HSE03 run on Ru4IrPdGe2 in P-4m2, tetragonal finished: V/N = 14 A^3/atom
PBEsol run on FeCoSi in Pnma, orthorhombic, (010) plane strained biaxially by -1.2% (remark: doubtful: the cells may be in different spin or electronic states, so their differences needn't come from the stated change) finished: net spin moment = 0.2 μ_B/atom
PBEsol run on La2SiO2 in I4/mmm, tetragonal finished: C33 = 78.26 GPa, C44 = 18.31 GPa, νH = 0.294, polycrystalline longitudinal sound velocity = 4.270 km s⁻¹, polycrystalline shear wave velocity = 2.307 km s⁻¹, Debye temperature ΘD from the average sound velocity = 276.5 K
rSCAN run on chromium diarsenide (CrAs2) in C2/m, monoclinic (remark: doubtful: it includes the strain energy of another functional's geometry) finished: formation energy = 0.0 eV atom⁻¹
r²SCAN0 run on Sr6CSeCl6 in P4/mmm, on the lattice of Sr6CTeCl6 finished: calculated bandgap energy = 1.0 eV
r2SCAN run on ErAlSi2 in P-3m1, trigonal finished: V/N = 19 A^3/atom
TM run on inverse Heusler Ti2FeGa in F-43m finished: mean density of states in a window of roughly ±0.2 eV centred on EF = 1.676 states/eV per atom, mean Fermi speed = 1.504 10⁵ m/s
r2SCAN run on MgHf2Pt4Zn in R-3m, rhombohedral finished: lattice constant a = 4.552 Å, lattice parameter c = 22.26 Å, volumetric mass density = 15.30 g/cc, average nearest-neighbor distance ⟨dNN⟩ = 2.770 Å
M06-SX run on cesium vanadium trichloride (CsVCl3) in P6_3/mmc, hexagonal, (0001) plane strained biaxially by +0.5% (remark: doubtful: the run may have ended in a false, metastable or unconverged electronic or spin state) finished: maximum local spin moment = 2.282 Bohr magnetons [experiment: unstrained CsVCl3 (P63/mmc): ordered moment = 1.97 μB (for V, extrapolated to 0 K, by neutron scattering)]
HSE06 run on LaYFe2CSi2 in Cm, monoclinic finished: formation energy = -0.3 eV atom⁻¹
N12 run on YGeTaO6 in P312, trigonal finished: conduction-band effective mass = 0.71 m_e
PBEsol run on CaLa2GeO6 in R-3 finished: static k value = 26
WC run on MoCo4Al5 in P4/mmm, tetragonal, (100) plane strained biaxially by -3% (remark: doubtful: the average over energy may be far from the value at the Fermi level itself, and can even change the other way) finished: mean density of states in a window of roughly ±0.2 eV centred on EF = 0.590 states/eV per atom
r2SCAN run on Li4IrO4 in I4/m, tetragonal (remark: not the ground state) finished: calculated bandgap energy = 1.1 eV
MS-PBEl run on TiMoSi2C4 in P3m1 (remark: doubtful: it includes the strain energy of another functional's geometry) finished: formation energy = 0.1 eV atom⁻¹
HSE06+D3 run on C4H8N2O2Se in P-1, triclinic (remark: doubtful) finished: conduction-band effective mass = 3.19 m_e